GaRu₆Sn₄Zn (P6/mmm)
functional: r2SCAN meta-GGA
density of states within about 0.4 eV of the Fermi level: 0.664 states/eV per atom
spin polarisation near the Fermi level: -21.89 %
largest spin moment on one atom: 1.204 μB

B1 barium oxide, sheared by +3% between the [001] and [110] axes
functional: r2SCAN meta-GGA
lowest optical phonon at the zone centre (negative if imaginary): 103.1 cm⁻¹

B₂GaN₂P (I-4m2)
functional: r2SCAN meta-GGA
hole mass (harmonic mean over directions): 0.344 m_e
shear modulus (Hill average): 169.8 GPa
Young's modulus (Hill average): 403.7 GPa
elastic constant C11: 460.1 GPa
elastic constant C12: 35.74 GPa

MoN₆Ti₄Zr (P3m1)
functional: r2SCAN meta-GGA
energy of formation: -1.63 eV per atom

AlBa₄Ga₄Si₃ (I-42m)
functional: MACE-MPA-0 (machine-learned potential)
bulk modulus: 35 GPa

Ba₂GaInO₅ (Ima2)
functional: r2SCAN meta-GGA
remark: doubtful
volume: 15.7 Å³ per atom

H₆LiNa₂Rh (P-3m1), +1.6% (0001) biaxial strain
functional: DFT (PBEsol)
volume: 11.9 Å³ per atom

GaIn₂NSb₂ (P3m1)
functional: PET-OMat-S (machine-learned potential)
energy of formation: 0.18 eV per atom

AsLaMoN (P4/nmm)
functional: HSE06 hybrid DFT
energy of formation: -0.73 eV per atom

MnFe2Al (Fm-3m), on the lattice of MnFe2Ga
functional: MS-B86bl
density of states within about 0.2 eV of the Fermi level: 0.223 states/eV per atom
mean Fermi velocity: 1.323 10⁵ m/s
spin polarisation near the Fermi level: 94.09 %
largest spin moment on one atom: 2.487 μB

wurtzite cadmium sulfide, -1% uniaxial deformation along [1-100]
functional: HSE06 hybrid DFT
theoretical smallest direct gap: 1.957 eV
measured: unstrained CdS (P63mc): band gap = 2.4 eV (bulk)

Au₃Ti (I4/mmm)
functional: r2SCAN meta-GGA
resistivity from phonons at 300 K (in the basal plane): 35.02 μΩ cm
resistivity from phonons at 300 K (along c): 48.89 μΩ cm
electron-phonon coupling constant λ: 0.578
electrons' mean free path at 300 K: 3.336 nm

SnSr₂Te₃ (Immm)
functional: TASK
mean electron mass: 0.15 electron masses

In4AsSb3 (Pmm2)
functional: DFT (PBEsol)
remark: without LO-TO splitting
top optical phonon: 202 cm⁻¹

CoPtSe₄ (P2/m), -1.5% uniaxial deformation along [010]
functional: rVV10
theoretical band gap: 0.00 eV

4H-silicon carbide, -1.5% (11-20) biaxial strain
functional: GFN1-xTB (tight binding)
volume: 11.1 Å³ per atom
measured: unstrained SiC (R3m): volume = 10.33 Å³/atom (diffraction)